Computed values

compound  symmetry  method  average volume per atom [Å^3/atom]  measured
WVO5  P212121  r2SCAN+U  16.0  -
Th6MgSr6F30  R-3  r2SCAN+rVV10  15.0  -
sodium germanate (Na2GeO3)  P31  r²SCAN  13.9  Na2GeO3 (Cmc21): volume 13.78 Å³/atom (diffraction)
CuFe6Cr2Te6  P-1  r²SCAN  20.5  -
Ga8SbAs7  C2  r²SCAN  23.4  -
silver monoxide (AgO)  I41/a  r²SCAN  13.4  volume 13.31 Å³/atom (diffraction)
Al2TiGe  P42/mmc  r²SCAN  15.3  -
Ga6CoNa  P4/mmm  r²SCAN  17.6  -
RhEr3B4  Pmmm  GGA-PBEsol  13.3  -
CuZn10Ga3Al4TaV5N24  P1  r²SCAN  11.4  -
Zr4As2O13  C2  r²SCAN  15.4  -
GaPtRhFe3  Imm2  r²SCAN  13.2  -
Zr2CuN2S2  P2/m  r²SCAN  15.5  -
Zn27Li4TeO32  P-4  r²SCAN  11.8  -
vanadia (V2O5)  C2/m  r2SCAN+D4  12.2  V2O5 (Pmmn): volume 12.80 Å³/atom (292 K, diffraction)
Ca2V2O7  P-1  r²SCAN  13.1  -